Computed values

Within BEEF-vdW, WTiS₂Se₂ [P6̄m2] (at the lattice parameters of WNbS₂Se₂) (remark: doubtful: the gap is so narrow that the bands may be crossed or inverted) is found to have a theoretical smallest direct gap of 0.474 eV.
Within DD-PBE0, 1T-HfSe₂ [P3̄m1] (uniaxially strained by +1.6% along [11̄00]) is found to have a theoretical smallest direct gap of 1.948 eV. Measurements on unstrained HfSe2 (1T, P-3m1) find a smallest direct gap of 2.02 eV (reflectivity).
BeIn2SnAs2P2 [C2] was studied in DFT-HSE06, where its theoretical smallest direct gap equals 1.284 eV.
Within r2SCANh, GaAl4N5 [Imm2] (+1% uniaxial strain along [100]) is found to have a theoretical smallest direct gap of 4.493 eV.